Within AM05, Na6CTe (No. 166) is found to have an average DOS within approximately ±0.2 eV of the Fermi level of 0.361 states/eV per atom.

Within LAK, Nb2MoN3 (No. 187) is found to have an average DOS within approximately ±0.4 eV of the Fermi level of 0.342 states/eV per atom.

Within PBE+U, FeIn2O4 (No. 74) is found to have an average volume per atom of 13.3 A^3/atom.

Within HSEsol, cubic perovskite barium ruthenate (No. 221) is found to have a calculated VBM–CBM gap of 0.00 eV.

CuCaAlAs2 (No. 47) was studied in GGA-PBE, where its average volume per atom equals 26.0 A^3/atom.

Within GGA-PBEsol, Cu2ZnZrS4 (I-42m) is found to have a formation energy of -0.81 eV/atom.

Within GGA-PBEsol, Si2CGe (No. 156) (-1% isotropic strain within the (0001) plane) is found to have an a of 3.344 Å, a unit cell dimension c of 18.19 Å, a density of 3.982 g/cc, a mean NN distance of 2.051 Å, a shortest C–neighbor distance in the first coordination shell of 1.893 Å and a largest C–ligand distance in the first coordination shell of 2.006 Å.

Pt3Se4Te2 (No. 12) (at 1.5 GPa) was studied in optB88-vdW (remark: doubtful), where its average DOS within approximately ±0.2 eV of the Fermi level equals 0.297 states/eV per atom.

Within GGA-PBE, D022 tantalum trialuminide is found to have an average volume per atom of 16.0 A^3/atom. When TaAl3 (I4/mmm) is measured, the volume is 15.75 Å³/atom (293 K, diffraction).

2H-barium manganite (No. 194) was studied in r²SCAN, where its largest local spin magnetic moment μ_spin equals 2.776 μ_B. Experiment gives it an ordered moment of 1.31 μB (for Mn, 1.7 K, neutron powder diffraction).

Si (Ia-3) was studied in GGA-PBE (remark: without LO-TO splitting), where its highest Γ-point phonon frequency equals 438 cm-1. In experiments on Si (diamond cubic, Fd-3m), the highest zone-centre phonon is 520 cm⁻¹ (single crystal, micro-Raman).

TiWCoAl (No. 47) was studied in GGA-PBE, where its formation energy equals -0.14 eV/atom.

Nb2CN (No. 123) was studied in GGA-PBE, where its ΔE relative to the P4/nmm configuration equals -0.716 meV/atom.

VMoS2Se2 (No. 187) was studied in GGA-PBE, where its net spin moment equals 0.14 μ_B/atom.

yttrium hexaboride (YB6) (No. 221) was studied in GGA-PBEsol, where its incompressibility equals 178 GPa. When it is measured, the bulk modulus is 165.9 GPa (cubic CaB6-type, 300 K, synchrotron X-ray diffraction in diamond anvil cell).

high-temperature clinoenstatite (MgSiO3) (C2/c) (at 2.5 GPa) was studied in HSE06@PBE, where its calculated direct band gap equals 6.871 eV. When MgSiO3 (enstatite, Pbca) at ambient pressure is measured, the band gap is 8.8 eV (300 K, normal-incidence specular reflectance).

Cd3ZnSe4 (Pm) was studied in r²SCAN, where its shortest Zn–neighbor distance in the first coordination shell equals 2.460 Å and its largest Zn–ligand distance in the first coordination shell equals 2.516 Å.

Pt2Pd2GeSi3 (No. 6) (-0.8% isotropic strain within the (001) plane) was studied in rev-vdW-DF2, where its calculated VBM–CBM gap equals 0.00 eV.

Ga2NP (No. 160) (under uniaxial strain of -1.6% in the [0001] direction) was studied in DFT-LDA, where its average volume per atom equals 15.2 A^3/atom.

YAg2 (No. 191) was studied in GGA-PBEsol, where its average DOS within approximately ±0.2 eV of the Fermi level equals 0.706 states/eV per atom, its average Fermi velocity equals 5.029 10⁵ m/s, its isotropic shear modulus μ (Hill approximation) equals 23.53 GPa, its isotropic Young's modulus in the Voigt–Reuss–Hill (VRH) scheme equals 64.06 GPa, its elastic stiffness c11 equals 139.1 GPa and its elastic stiffness c12 equals 98.83 GPa.

Within PBE+D3(BJ), As4SSe3I4 (No. 6) (with the lattice vectors of Sb4SSe3I4) is found to have a me* of 0.28 m_0.

Within DFT-LDA, simple cubic tin is found to have an average DOS within approximately ±0.2 eV of the Fermi level of 0.545 states/eV per atom, an average Fermi velocity of 13.43 10⁵ m/s, an isotropic shear modulus μ (Hill approximation) of 16.49 GPa, an isotropic Young's modulus in the Voigt–Reuss–Hill (VRH) scheme of 45.22 GPa, an elastic stiffness c11 of 131.2 GPa and an elastic stiffness c12 of 21.96 GPa. Experimentally, Sn (I41/amd) has a Young's modulus of 49.9 GPa (cast). Experimentally, Sn (tetragonal, I41/amd) has a shear modulus of 18.4 GPa.

Ga7AlP3As5 (No. 8) (-1.6% isotropic strain within the (001) plane) was studied in GGA-PBEsol, where its calculated VBM–CBM gap equals 0.89 eV.

VNbO4 (P21/c) (spins ferromagnetic) was studied in PW91, where its average DOS within approximately ±0.4 eV of the Fermi level equals 0.422 states/eV per atom, its spin polarisation in the vicinity of the Fermi level equals 82.73 % and its largest local spin magnetic moment μ_spin equals 1.514 μ_B.